Calculated properties

Calculations on MoMgCa2O6 (space group No. 14) with HSE06 yield a calculated VBM–CBM gap of 3.9 eV.
Calculations on PdCuSr2O4 (space group No. 123) with HSE06 yield a calculated VBM–CBM gap of 1.8 eV.
With HSE06, we obtain for AgCd2WO6 (space group C2/m) a calculated VBM–CBM gap of 1.9 eV.
Calculations on Rb2Mg3O4 (space group C2/c) with HSE06 yield a calculated VBM–CBM gap of 4.6 eV.
Calculations on silver chromium diselenide (AgCrSe2) (space group No. 166) with r²SCAN yield a calculated VBM–CBM gap of 0.8 eV. Experimentally, AgCrSe2 (ordered layered phase, R3m) has a band gap of 0.5 eV (single crystal, optical conductivity from reflectivity).
Calculations on clinopyroxene ZnCaGe2O6 with HSE06 yield a calculated VBM–CBM gap of 4.5 eV.
Calculations on In3BF6 (space group No. 63) with r2SCAN+rVV10 yield a calculated VBM–CBM gap of 2.1 eV.
With HSE06, we obtain for V2RbIO8 (space group No. 12) a calculated VBM–CBM gap of 2.5 eV.
With HSE06, we obtain for BaSr3S4 (space group Cmmm) a calculated VBM–CBM gap of 3.3 eV.
With HSE06, we obtain for CrLiCs2O4 (space group No. 9) a calculated VBM–CBM gap of 2.5 eV.
Calculations on Ga3Pd2Ba3 (space group No. 63) with r²SCAN yield a calculated VBM–CBM gap of 0.0 eV.
With HSE06, we obtain for BiSbO3 (space group No. 148) a calculated VBM–CBM gap of 3.1 eV.